DFT (PBE) run on chalcopyrite CuGaSe2 [I-42d] finished: average volume per atom = 22.8 Å³ per atom [experiment: volume 21.76 Å³/atom (293 K, diffraction)]
DFT-LDA run on ReMo2O9 [P-3m1] finished: average volume per atom = 13.3 Å³ per atom
DFT-LDA run on Mg2Zn3O5 [Cm] finished: average volume per atom = 11.6 Å³ per atom
PET-OMat-S+D3(BJ) (machine-learned potential) run on InGaAl4P6 [P3m1] finished: average volume per atom = 21.0 Å³ per atom
DFT (PBE) run on CrTiHfN3 [Imm2] finished: average volume per atom = 10.2 Å³ per atom
DFT (PBE) run on RbCd4As3 [C2/m] finished: average volume per atom = 28.2 Å³ per atom [experiment: RbCd4As3 (R-3m): volume 26.70 Å³/atom (200 K, diffraction)]
PET-OMat-S (machine-learned potential) run on Ta3Nb3C2N4 [Cm] finished: average volume per atom = 11.8 Å³ per atom
SevenNet-l3i5+D3(BJ) (machine-learned potential) run on La3YO6 [Pm] finished: average volume per atom = 15.6 Å³ per atom
DFT (PBE) run on TlInPb2I6 [Amm2] finished: average volume per atom = 43.3 Å³ per atom
MACE-MPA-0 (machine-learned potential) run on LaCuOSe [P4/nmm] finished: average volume per atom = 18.4 Å³ per atom [experiment: volume 18.19 Å³/atom (diffraction)]
DFT (PBEsol) run on Ti2V2Mn2FeCo [P4mm] finished: average volume per atom = 12.0 Å³ per atom
PET-OMat-S+D3(BJ) (machine-learned potential) run on Pd3P2S8 (palladium thiophosphate) [P-3m1] finished: average volume per atom = 21.6 Å³ per atom [experiment: volume 22.54 Å³/atom (diffraction)]
SevenNet-l3i5 (machine-learned potential) run on BP [R-3m] finished: average volume per atom = 11.7 Å³ per atom [experiment: BP (F-43m): volume 11.77 Å³/atom (diffraction)]
DFT (PBE) run on Sn3Se2Te [P-3m1] finished: average volume per atom = 29.4 Å³ per atom
PET-OMat-S (machine-learned potential) run on Li4Zn4As3P [P-43m] finished: average volume per atom = 17.2 Å³ per atom
DFT (PBEsol) run on ZnCd2S3 [Cmc21] finished: average volume per atom = 22.8 Å³ per atom
GFN1-xTB (tight binding) run on Si4SnGe3 [Pm] finished: average volume per atom = 23.9 Å³ per atom
optB88-vdW run on Al2GaB3N3As3 [P-62m] finished: average volume per atom = 16.3 Å³ per atom
DFT (PBE) run on NaLiSc2F8 [P2/m] finished: average volume per atom = 12.1 Å³ per atom
PET-OMat-S (machine-learned potential) run on Fe2NiO3 [I4/mmm] finished: average volume per atom = 10.2 Å³ per atom
rev-vdW-DF2 run on AlPN2 [C2/m] finished: average volume per atom = 12.4 Å³ per atom
r2SCAN meta-GGA run on rock-salt HfN [Fm-3m] finished: average volume per atom = 11.6 Å³ per atom [experiment: volume 11.53 Å³/atom (diffraction)]
PET-OMAD-S (machine-learned potential) run on TiSnTe4 [Imma] finished: average volume per atom = 29.8 Å³ per atom
PET-MAD-S 1.6 (machine-learned potential) run on Ga2Al3P3As2 [Imm2] finished: average volume per atom = 21.4 Å³ per atom